compound, space group, method, remark, energy of formation [eV/atom], experiment
monoclinic Ag2In2GeSe6, Cc, r2SCANh, -, -0.51, -
C15 ScCo2, -, DFT-r2SCAN, -, -0.28, "formation enthalpy = -97.5 kJ/mol, or -0.337 eV per atom (give or take 0.022, by direct synthesis calorimetry)"
alpha-quartz-type gallium(III) arsenate, -, vdW-DF-cx, -, -1.54, formation enthalpy = -240.6 kcal/mol (298 K)
triclinic TlInP2Se6, P-1, PBE+D3, D3 may have made this false, -0.28, -
Heusler Co2TiGa, -, PBE+D3, -, -0.57, "formation enthalpy = -216.8 kJ/mol (powder, 298 K, high-temperature direct synthesis calorimetry)"
orthorhombic SrMgSnSe4, Fdd2, "r2SCAN, corrected for spin-orbit coupling", -, -1.29, -
wurtzite beryllium monoxide, P6_3mc, r2SCANh, -, -3.00, formation enthalpy = -143.1 kcal/mol (298 K)
livingstonite (HgSb4S8), -, vdW-DF-cx, -, -0.28, -
gallium monoarsenide (GaAs), -, vdW-DF-cx, -, -0.32, formation enthalpy = -71 kJ/mol (298 K)
ilmenite FeTiO3, R-3, vdW-DF3-opt2, -, -2.41, "formation enthalpy = -1237.6 kJ/mol (trigonal, 298 K)"
h-lutetium manganite, P6_3cm, RPBE, -, -2.50, -
L10 TiRh, -, rVV10, -, -0.73, "TiRh (phase not stated): formation enthalpy = -143 kJ/mol (calorimetry at 1400 K, high-temperature mixing calorimetry)"